Calculated properties

Compound	Space group	Case	measured	Functional	Result
rhombohedral ordered Si0.75Ge0.25O2	R-3	(0001) in-plane biaxial strain of +3%	-	CHGNet 0.3.0 (machine-learned potential)	cell volume per atom 8.1 Å3/atom
tetragonal Ba1 C1 Pd2 Te1	P4mm	ε_biax = -3% in the (001) plane, all other strains zero	-	PBEsol	average distance from each atom to its closest neighbor 2.467 Å; minimum distance from Pd to its nearest neighbors 2.134 Å; longest center-to-vertex distance in the Pd coordination polyhedron 2.134 Å
orthorhombic Ba1 O6 Pb1 Ti2	Pmm2	-	-	HSE06	computed minimum direct band gap 4.048 eV
orthorhombic Hf3 Ni2 Si3	Cmcm	-	volume 15.35 Å³/atom (diffraction)	PBE	cell volume per atom 15.3 Å3/atom